{"compound": "CaAg4Bi2", "space_group": "R-3m, rhombohedral", "method": "MACE-MPA-0 (machine-learned potential)", "formation energy [eV per atom]": -0.18}
{"compound": "Pd2Au3Cu2Si3", "space_group": "P2/m, monoclinic", "system": "uniaxially strained by -0.8% along [010]", "method": "DFT (PBE)", "density of states within about 0.2 eV of the Fermi level [states/eV per atom]": 0.297}
{"compound": "NbTi2Mo3N6", "space_group": "P3m1, trigonal", "method": "BLYP", "remark": "doubtful: it includes the strain energy of another functional's geometry", "formation energy [eV per atom]": -0.73}
{"compound": "titanium tetrachloride (TiCl4)", "space_group": "P2/c, monoclinic", "method": "PBE+D3(BJ)", "density [g/cm³]": 2.540, "mean distance to the nearest neighbour [Å]": 2.256, "lattice constant a [Å]": 6.107, "lattice constant b [Å]": 7.216, "lattice constant c [Å]": 5.911, "β of the conventional cell [°]": 107.8, "observed": "TiCl4 (P21/c): density 2.0279 g/cm³ (solid at the triple point)"}
{"compound": "rutile iridium oxide", "method": "DFT (PBE)", "volume [Å³ per atom]": 10.9, "observed": "volume 10.68 Å³/atom (diffraction)"}
{"compound": "K2NaFeF6", "space_group": "Fm-3m, cubic", "method": "r2SCAN meta-GGA", "magnetic moment [μB per atom]": 0.50}
{"compound": "Li2PdBr4", "space_group": "P4/mmm", "method": "r2SCAN meta-GGA", "volume [Å³ per atom]": 26.2}
{"compound": "SnSb2Se2Te2", "space_group": "R-3m, rhombohedral", "system": "+1.6% equibiaxial strain in (0001)", "method": "r2SCAN meta-GGA", "remark": "doubtful", "energy relative to the unstrained cell [meV/atom]": 3.063}
{"compound": "K2WAuF6", "space_group": "Fm-3m, cubic", "method": "CHGNet 0.3.0 (machine-learned potential)", "lowest optical phonon at the zone centre (negative if imaginary) [cm⁻¹]": -93.81}
{"compound": "HgZnSe2", "space_group": "P2", "method": "DFT (PBEsol)", "volume [Å³ per atom]": 22.6}
{"compound": "PtAg3", "space_group": "Pm-3m", "method": "DFT (PBE)", "elastic constant C44 [GPa]": 50.71, "Poisson's ratio (Hill average)": 0.371, "longitudinal speed of sound in a polycrystal [km/s]": 3.654, "transverse speed of sound in a polycrystal [km/s]": 1.654, "elastic Debye temperature [K]": 215.7}
{"compound": "Hf3Zr2N5", "space_group": "R-3m", "system": "-1.5% biaxial strain in the (0001) plane", "method": "optB88-vdW", "density of states within about 0.2 eV of the Fermi level [states/eV per atom]": 0.334}